{"compound": "MgO", "space_group": "Fm-3m, cubic", "system": "at 1.5 GPa", "method": "DFT-r2SCAN", "lattice constant a [Å]": 4.183, "density [g/cm³]": 3.656, "mean distance to the nearest neighbour [Å]": 2.092, "shortest distance from O to its first shell of neighbours [Å]": 2.092, "longest distance from O to its first shell of neighbours [Å]": 2.092, "change in volume [%]": -0.812, "experiment": "MgO (periclase, Fm-3m) at ambient pressure: a = 4.212 Å, density 3.58 g/cm³ (298 K)"}
{"compound": "HfZrN2", "space_group": "P4/mmm, tetragonal", "system": "-0.8% biaxial strain in the (001) plane", "method": "PET-MAD-S 1.6 (machine-learned potential)", "energy relative to the unstrained cell [meV/atom]": 2.719, "mean in-plane stress, positive in tension [GPa]": -4.676}
{"compound": "NaMg4LaAs4", "space_group": "P2/m, monoclinic", "method": "PET-OMat-S+D3(BJ) (machine-learned potential)", "remark": "without LO-TO splitting", "top optical phonon [cm-1]": 307}
{"compound": "kyanite (Al2SiO5)", "method": "rigid-ion Morse (force field)", "shear modulus (Hill average) [GPa]": 114.3, "Young's modulus (Hill average) [GPa]": 289.4, "experiment": "shear modulus 96.6 GPa (kyanite, 298 K); Al2SiO5 (sillimanite, Pnma): Young's modulus 235.9 GPa"}
{"compound": "calcite-type InBO3", "space_group": "R-3c", "method": "GLLB-SC", "computed smallest direct gap [eV]": 5.742}
{"compound": "WMoO6", "space_group": "Amm2, orthorhombic", "method": "revTPSS", "remark": "doubtful: it includes the strain energy of another functional's geometry", "energy of formation [eV/atom]": -1.8}
{"compound": "ZnHgI4", "space_group": "P-4m2", "system": "+2.4% biaxial strain in the (001) plane", "method": "PBE+D3(BJ)", "energy relative to the unstrained cell [meV/atom]": 3.610, "mean in-plane stress, positive in tension [GPa]": 0.608}
{"compound": "laurite (RuS2)", "system": "at 6 GPa", "method": "DFT-r2SCAN", "volume [Å³/atom]": 14, "experiment": "RuS2 (Pa-3) at ambient pressure: volume 14.72 Å³/atom (diffraction)"}
{"compound": "Sb2Se2Te", "space_group": "R-3m, rhombohedral", "system": "-1% biaxial strain in the (0001) plane", "method": "PBE+D3(BJ)", "lattice constant a [Å]": 4.068, "lattice constant c [Å]": 28.90, "density [g/cm³]": 6.365, "mean distance to the nearest neighbour [Å]": 2.871, "shortest distance from Te to its first shell of neighbours [Å]": 3.124, "longest distance from Te to its first shell of neighbours [Å]": 3.124, "experiment": "unstrained Sb2Se2Te (tetradymite type, R-3m): a = 4.115 Å"}
{"compound": "Hg5SSe3Te", "space_group": "Imm2", "method": "PET-OMat-S (machine-learned potential)", "bulk modulus [GPa]": 40}
{"compound": "Fe8Co7Ni", "space_group": "P4/mmm, tetragonal", "system": "-0.5% biaxial strain in the (001) plane", "method": "DFT-PBE", "volume [Å³/atom]": 11}
{"compound": "PbCdSiTe4", "space_group": "R3m, rhombohedral", "method": "SevenNet-l3i5 (machine-learned potential)", "remark": "without LO-TO splitting", "top optical phonon [cm-1]": 247}
{"compound": "V4CN3", "space_group": "P3m1, trigonal", "method": "DFT-r2SCAN", "density of states within about 0.2 eV of the Fermi level [states/eV per atom]": 0.685}
{"compound": "Sc2O3", "space_group": "R-3c, rhombohedral", "method": "DFT-PBE", "remark": "doubtful: it includes the strain energy of another functional's geometry", "energy of formation [eV/atom]": -3.5, "experiment": "Sc2O3 (Mn2O3 type, Ia-3): formation enthalpy -1908.6 kJ/mol (298 K)"}
{"compound": "NbMoS4", "space_group": "R3m", "system": "+1.6% uniaxial strain along [1-100]", "method": "PBE+D3(BJ)", "volume [Å³/atom]": 18}
{"compound": "Cu3Co3Ni4", "space_group": "P4mm, tetragonal", "method": "WC", "net moment [μB/atom]": 0.7}